We ran PBEsol on Al3V3N8 (P-6) and found that its a-axis length is 8.023 Å, its c-axis length is 3.116 Å, its crystal density is 3.306 g cm⁻³, its average distance from each atom to its closest neighbor is 1.776 Å, its distance from nitrogen to the closest atom in its first coordination shell is 1.728 Å and its longest N bond length in the first coordination shell is 1.925 Å.
We ran PBEsol on Ru5Rh3 (Im-3m, no. 229) and found that its cell volume per atom is 14 Å³ per atom.
When MgVPCl (P4/mmm, no. 123) (on the lattice of MgVPBr) is calculated with revPBE, the magnetization M is 0.0 Bohr magnetons per atom.
We ran PBEsol on a two-dimensional structure of H2FeO2 (+1% biaxial strain in its plane) and found that its electron work function is 1.6 eV.
We ran PET-MAD-S 1.6 (machine-learned potential) on CsKTeCl6 (F-43m, no. 216) and found that its cell volume per atom is 31 Å³ per atom.
When ScAlO3 (R32) is calculated with r2SCAN, the lowest optical phonon frequency at Γ (imaginary shown as negative) is 212.2 cm⁻¹.
We ran PBE on AuIn3PAs3 (Amm2, no. 38) and found that its N(E) within ~0.2 eV of EF is 0.358 states/eV per atom.
When Al3P2As (P3m1) is calculated with MS2, the electron band mass is 0.33 m_e.
When VFeTiO5 (Cm, no. 8) is calculated with PET-OMat-S (machine-learned potential), the bulk elastic modulus is 164 GPa.
When Sc2In3AlN6 (Cm, no. 8) (-3.6% biaxial strain in the (001) plane) is calculated with MACE-MPA-0 (machine-learned potential), the E_strained − E_unstrained is 18.50 meV per atom and the direction-averaged in-plane stress σip (positive for tension) is -3.293 GPa.
We ran GFN1-xTB (tight binding) on Sn5Ge6Si3 (R3m) (-1.5% biaxial strain in the (0001) plane, other dimensions held) and found that its E_strained − E_unstrained is 5.573 meV per atom and its direction-averaged in-plane stress σip (positive for tension) is -2.350 GPa.
We ran LDA on ScNbGa2 (Pmmm, no. 47) and found that its N(E) within ~0.2 eV of EF is 0.596 states/eV per atom and its avg. Fermi velocity vF is 4.299 10⁵ m/s.
We ran AM05 on Cu4Mn4PAs3 (Amm2) (+2% biaxial strain in the (001) plane) (remark: not the ground state) and found that its N(E) within ~0.4 eV of EF is 0.656 states/eV per atom, its DOS spin polarization near EF is -15.46 % and its highest spin magnetic moment among all atomic sites is 3.269 μ_B.
We ran PBE on ordered Ge1.5Si1.5N4 (P-6, no. 174) and found that its calculated energy gap is 3.3 eV.
When NiAg2Al5 (Pmm2) is calculated with PBEsol, the N(E) within ~0.2 eV of EF is 0.360 states/eV per atom.
When Ta2GaC MAX phase (P63/mmc) is calculated with PET-OMAD-S (machine-learned potential), the cell volume per atom is 14 Å³ per atom.
When ordered PbS0.5Te0.5 (C2/m, no. 12) is calculated with PBEsol, the cell volume per atom is 29 Å³ per atom.
We ran LDA on ordered Mg0.5Cd0.25Zn0.25O (P3m1, no. 156) (at 1.5 GPa) and found that its ΔV/V is -1.120 %.
When BiSbSe3 (C2/m, no. 12) is calculated with r2SCAN+D3(BJ) (remark: doubtful: the gap is so narrow that the bands may be inverted), the electron band mass is 0.13 m_e.
When TiV (I4_1/amd, no. 141) (on the lattice of TiNb) is calculated with PBEsol (remark: doubtful), the magnetization M is 0.3 Bohr magnetons per atom.
When Pb2FeNbO6 (P4/mmm, no. 123) (+0.8% biaxial strain in the (001) plane) is calculated with PBEsol, the magnetization M is 0.3 Bohr magnetons per atom.
When rock salt HfC (Fm-3m, no. 225) is calculated with r2SCAN, the N(E) within ~0.2 eV of EF is 0.118 states/eV per atom.
We ran r2SCAN+rVV10 on InGaN2 (R-3m) and found that its electron band mass is 0.26 m_e.
We ran PBE on HgTe (P3221) (+1.5% biaxial strain in the (0001) plane) and found that its calculated Eg (direct) is 0.667 eV. Measurements on unstrained HgTe (zincblende, F-43m) find a band gap of 0.0 eV (298 K, zero-gap, direct).
We ran GFN1-xTB (tight binding) on CoNi3Si8 (R-3m, no. 166) (+2% uniaxial strain along [100], other dimensions held) and found that its E_strained − E_unstrained is 1.437 meV per atom and its longitudinal stress in uniaxial tension (+) or compression (−) is 1.419 GPa.
We ran rSCAN on a two-dimensional structure of GeInSbTe4 (remark: doubtful) and found that its E_vac − E_CBM is 5.1 eV.
We ran PBE on KNaTa2O6 (P4/mmm) (remark: doubtful: it includes the strain energy of another functional's geometry) and found that its ΔHf is -2.6 eV/atom.
We ran GFN1-xTB (tight binding) on Mo3ReS5Se3 (Pm, no. 6) (remark: doubtful: it relaxed to a cell whose proportions differ from the given one's by over 8%) and found that its lowest optical phonon frequency at Γ (imaginary shown as negative) is 15.92 cm⁻¹.
We ran PBE on Ge3C (P2_1/m, no. 11) and found that its cell volume per atom is 18 Å³ per atom.
We ran PET-OMAD-S (machine-learned potential) on Rb3TiF7 (P4/mbm) (-1.5% uniaxial strain along [100]) and found that its cell volume per atom is 18 Å³ per atom. Experiment gives unstrained Rb3TiF7 (P4/mbm) a volume of 18.28 Å³/atom (diffraction).
When Zr3NbO8 (R-3m, no. 166) is calculated with PBEsol (remark: doubtful), the N(E) within ~0.4 eV of EF is 0.319 states/eV per atom.
When CrMoO6 (P4/mmm, no. 123) is calculated with PET-OMat-S (machine-learned potential), the lowest optical phonon frequency at Γ (imaginary shown as negative) is -268.7 cm⁻¹.